Comparing methods with experiment: electron-phonon coupling

V (Im-3m)
- calculated, r2SCAN meta-GGA: 1.75
- calculated, DFT (PBEsol): 1.579
- lab: 0.6 (empirical, from tunnelling, Tc and specific heat)
- lab: 0.82 (inversion of superconducting tunnelling spectra)
- lab: 0.59 (empirical value)

CaPd2Ge2 (I4/mmm)
- calculated, r2SCAN meta-GGA: 0.6
- calculated, DFT (PBEsol): 0.567
- lab: 0.51 (by McMillan's formula, inverted McMillan formula from Tc and the Debye temperature)

rock-salt ScS
- calculated, r2SCAN meta-GGA: 0.913
- calculated, linear response in PBEsol: 0.72
- calculated, linear response in r2SCAN: 0.89
- lab: 0.61 (rocksalt, ceramic, by McMillan's formula, specific heat with McMillan formula)

alpha-Ti
- calculated, r2SCAN meta-GGA: 0.56
- calculated, linear response in r2SCAN: 0.56
- calculated, DFT (PBEsol): 0.637
- lab: 0.38 (empirical, from tunnelling, Tc and specific heat)